AlGa3Sb4 [P-43m]
functional: PBEsol
longitudinal speed of sound in a polycrystal: 4.235 km/s
transverse speed of sound in a polycrystal: 2.420 km/s
elastic Debye temperature: 261.4 K

rock-salt NaF
functional: PBEsol
longitudinal speed of sound in a polycrystal: 5.713 km/s
transverse speed of sound in a polycrystal: 3.365 km/s
elastic Debye temperature: 478.1 K
expt.: longitudinal speed of sound = 5.663 km/s (NaCl structure, polycrystal, derived from elastic constants and density, VRH average), transverse speed of sound = 3.33 km/s (isotropic speed), Debye temperature = 492 K (NaCl structure, 298 K, from elastic constants)

B1 SrSe
functional: PET-OMAD-S (machine-learned potential)
longitudinal speed of sound in a polycrystal: 4.047 km/s
transverse speed of sound in a polycrystal: 2.398 km/s
elastic Debye temperature: 255.2 K

ferroelectric NaNO2, strained +1.5% in shear between [010] and [100]
functional: PBEsol
longitudinal speed of sound in a polycrystal: 4.409 km/s
transverse speed of sound in a polycrystal: 2.310 km/s
elastic Debye temperature: 325.3 K
expt.: unstrained NaNO2 (Imm2): Debye temperature = 302 K (single crystal, calorimetric, specific heat below about 4 K)

cubic Laves phase SrRh2
functional: PET-OMAD-S (machine-learned potential)
longitudinal speed of sound in a polycrystal: 4.566 km/s
transverse speed of sound in a polycrystal: 2.229 km/s
elastic Debye temperature: 282.4 K
expt.: Debye temperature = 237 K (calorimetric, T³ term of the low-temperature heat capacity)

L12 Pd3Ti
functional: PET-OMAD-S (machine-learned potential)
longitudinal speed of sound in a polycrystal: 5.488 km/s
transverse speed of sound in a polycrystal: 3.028 km/s
elastic Debye temperature: 412.4 K

AlSb [F-43m], +1% biaxial strain in the (001) plane
functional: PBEsol
longitudinal speed of sound in a polycrystal: 4.644 km/s
transverse speed of sound in a polycrystal: 2.631 km/s
elastic Debye temperature: 282.1 K
expt.: unstrained AlSb (F-43m): longitudinal speed of sound = 4.85 km/s (298 K), transverse speed of sound = 2.84 km/s; unstrained AlSb (zincblende, F-43m): Debye temperature = 292 K (300 K)

c-BP, +1.5% isotropic strain within the (001) plane
functional: PBEsol
longitudinal speed of sound in a polycrystal: 11.16 km/s
transverse speed of sound in a polycrystal: 7.332 km/s
elastic Debye temperature: 1050 K
expt.: unstrained BP (F-43m): Debye temperature = 985 K

rock-salt BaS
functional: PBEsol
longitudinal speed of sound in a polycrystal: 4.298 km/s
transverse speed of sound in a polycrystal: 2.432 km/s
elastic Debye temperature: 253.9 K

L21 HfPd2Al, pressure: 8 GPa
functional: PET-OMAD-S (machine-learned potential)
longitudinal speed of sound in a polycrystal: 4.567 km/s
transverse speed of sound in a polycrystal: 1.669 km/s
elastic Debye temperature: 227.2 K
expt.: HfPd2Al (cubic Heusler, Fm-3m) at ambient pressure: Debye temperature = 177 K (calorimetric, heat capacity)

CoNiSi4 [P4/mmm, tetragonal]
functional: PBEsol
longitudinal speed of sound in a polycrystal: 7.644 km/s
transverse speed of sound in a polycrystal: 4.059 km/s
elastic Debye temperature: 579.7 K

Pt [Fm-3m]
functional: EAM (force field)
longitudinal speed of sound in a polycrystal: 3.776 km/s
transverse speed of sound in a polycrystal: 1.444 km/s
elastic Debye temperature: 194.7 K
expt.: longitudinal speed of sound = 3.96 km/s (polycrystal, 293 K), transverse speed of sound = 1730 m/s (293 K), Debye temperature = 240 K (compiled low-temperature limit)